{"compound": "orthorhombic lanthanum titanium trioxide", "space_group": "Pnma", "system": "nonmagnetic calculation", "method": "GGA-PBE", "shear modulus [GPa]": 70, "Young's modulus [GPa]": 186}
{"compound": "rock-salt rubidium hydride", "method": "HSE", "computed band gap [eV]": 3.91, "experimental value": "optical gap 4.91 eV (at an unstated temperature, by optical transmission)"}
{"compound": "Na4MoO5", "space_group": "C2/c", "method": "GGA-PBE", "density [g/cm³]": 3.37, "energy above competing phases [meV/atom]": -61, "cohesive energy [eV/atom]": 4.50}
{"compound": "LuCd2", "space_group": "P6/mmm", "method": "r²SCAN", "net moment [μB/atom]": 0.00}
{"compound": "Cs2KAs", "space_group": "P4/mmm", "method": "GGA-PBE", "density [g/cm³]": 1.84, "energy above competing phases [meV/atom]": 112, "cohesive energy [eV/atom]": 1.50, "states at Fermi level [per eV per atom]": 0.67}
{"compound": "AcCdInO4", "space_group": "P2_1/c", "method": "r²SCAN", "volume [Å³/atom]": 14.7}
{"compound": "KLaTc2O6", "space_group": "P4/mmm", "method": "r²SCAN", "density [g/cm³]": 6.28, "energy above competing phases [meV/atom]": -65, "cohesive energy [eV/atom]": 5.76}
{"compound": "LaMgCu", "space_group": "P-62m", "method": "GGA-PBE", "volume [Å³/atom]": 24.0}
{"compound": "magnesium silicon arsenide", "space_group": "P-42c", "method": "r²SCAN", "energy of formation [eV/atom]": -0.37}
{"compound": "sodium orthovanadate", "space_group": "P6_3mc", "method": "r²SCAN", "density [g/cm³]": 2.59, "energy above competing phases [meV/atom]": 14, "cohesive energy [eV/atom]": 4.74, "experimental value": "Na3VO4 (cubic): density 2.722 g/cm³"}
{"compound": "lutetium phosphate", "space_group": "Cmcm", "method": "GGA-PBE", "net moment [μB/atom]": 0.00}
{"compound": "CaFe3O6", "space_group": "R3", "method": "r²SCAN+U", "largest atomic moment [μB]": 3.95, "magnetisation [T]": 0.44, "lead of parallel spins over the best other order [meV per magnetic atom]": -131}
{"compound": "Lu2YN2I3", "space_group": "C2/m", "method": "HSE", "computed least direct gap [eV]": 2.28}
{"compound": "CaGd2H6", "space_group": "I4/mmm", "method": "r²SCAN", "net moment [μB/atom]": 1.64}
{"compound": "PbSe", "space_group": "I4/m", "method": "r²SCAN+rVV10", "density [g/cm³]": 7.10, "cohesive energy [eV/atom]": 3.37, "experimental value": "PbSe (Fm-3m): cohesive energy 523 kJ/mol (heats of formation); PbSe (clausthalite, Fm-3m): density 8.1 g/cm³ (288 K)"}
{"compound": "NdIrGe", "space_group": "Pnma", "method": "GGA-PBE", "energy of formation [eV/atom]": -0.81}
{"compound": "CsNaTl2Be2F8", "space_group": "P-3m1", "method": "HSE", "computed band gap [eV]": 6.46}
{"compound": "LiMgP", "space_group": "P4/nmm", "method": "r²SCANh", "computed least direct gap [eV]": 2.58, "density [g/cm³]": 1.88}
{"compound": "HfNbP", "space_group": "Pnma", "method": "r²SCAN", "computed band gap [eV]": 0.00}
{"compound": "Cd2GeSe4", "space_group": "I-42m", "method": "G₀W₀@r²SCAN", "least direct gap by G0W0 from r2SCAN [eV]": 2.71, "excess of the least direct gap over the band gap by G0W0 from r2SCAN [eV]": 0.00}
{"compound": "AgAuP3", "space_group": "C2/m", "method": "r²SCAN", "volume [Å³/atom]": 19.3}
{"compound": "Cs3Co2Fe3O10", "space_group": "I-42d", "method": "r²SCAN linear response", "magnon bandwidth by linear response [meV]": 295, "Curie-Weiss temperature by linear response [K]": -2069, "magnon speed by linear response [km/s]": 87.5}
{"compound": "CsTl3F4", "space_group": "P6_3mc", "method": "r²SCAN", "density [g/cm³]": 6.41, "energy above competing phases [meV/atom]": 27, "cohesive energy [eV/atom]": 3.41}
{"compound": "yttrium oxyhydroxide", "space_group": "Pmn2_1", "method": "HSE", "computed least direct gap [eV]": 6.63, "density [g/cm³]": 4.38, "energy above competing phases [meV/atom]": 28}
{"compound": "BaHfF6", "space_group": "Pmma", "method": "r²SCAN+rVV10", "volume [Å³/atom]": 13.3}
{"compound": "ArCsZnCl3", "space_group": "P-1", "method": "r²SCAN", "volume [Å³/atom]": 32.3}
{"compound": "Sr2FeRuO6", "space_group": "C2/m", "method": "r²SCAN+U", "density [g/cm³]": 5.89, "energy above competing phases [meV/atom]": -60}
{"compound": "RaMnO3", "space_group": "P63/mmc", "method": "r²SCAN+U", "density [g/cm³]": 7.54, "energy above competing phases [meV/atom]": -44}
{"compound": "TiRhGe", "space_group": "F-43m", "method": "r²SCAN", "largest atomic moment [μB]": 0.55, "magnetisation [T]": 0.21, "size of the spin polarisation at Fermi level [%]": 58, "lead of parallel spins over the best other order [meV per magnetic atom]": 16}
{"compound": "rock-salt tungsten carbide", "method": "r²SCAN+rVV10", "density [g/cm³]": 15.73, "cohesive energy [eV/atom]": 7.76, "states at Fermi level [per eV per atom]": 0.49, "experimental value": "WC (P-6m2): density 15.6 g/cm³ (ceramic, hot-pressed); WC (hexagonal, P-6m2): cohesive energy 8.31 eV per atom (atomization energy from thermochemical data at 298 K)"}
{"compound": "Li2SrAs2", "space_group": "C2/m", "method": "HSEsol", "energy of formation [eV/atom]": -0.92}
{"compound": "GdMg5", "space_group": "F-43m", "method": "r²SCAN", "net moment [μB/atom]": 0.00}